First-principles data

Compound & Symmetry & Case & experimental value & Functional & Remark & Result \\
\hline
LuNi4Sn & F-43m & - & volume = 14.18 Å³/atom (diffraction) & DFT-PBE & - & volume 14.3 Å³/atom \\
Sr2Hg4TlIn & R-3m & - & - & MACE-MPA-0 (machine-learned potential) & - & elastic constant C44 7.48 GPa; Poisson's ratio (Hill average) 0.364; longitudinal speed of sound in a polycrystal 2.066 km/s; transverse speed of sound in a polycrystal 0.956 km/s; elastic Debye temperature 104.9 K \\
YSc4InN6 & Cm & ε_[010] = -4.5%, uniaxial & - & PET-OMAD-S+D3(BJ) (machine-learned potential) & - & energy relative to the unstrained cell 29.35 meV/atom; uniaxial stress, positive in tension -19.12 GPa \\
ordered Sc0.5Ga0.5N & R-3m & - & - & DFT-r2SCAN & - & volume 10.5 Å³/atom \\
GeSb2Se4 & - & two-dimensional (2D) nanosheet & - & r2SCAN+rVV10 & doubtful & electron affinity 5.48 eV \\
VCl & Fm-3m & - & - & AM05 & not the ground state & largest spin moment on one atom 3.147 μB \\
1T-HfSe2 & P-3m1 & - & - & CHGNet 0.3.0+D3(BJ) (machine-learned potential) & - & bulk modulus 30 GPa \\
WSSe & P-3m1 & -1.2% uniaxial strain along [1-100] & WSSe (Janus 2H-type monolayer, P3m1): highest zone-centre phonon = 423 cm⁻¹ (monolayer, 10 K, Raman) & GFN1-xTB (tight binding) & without LO-TO splitting & top optical phonon 428 cm-1 \\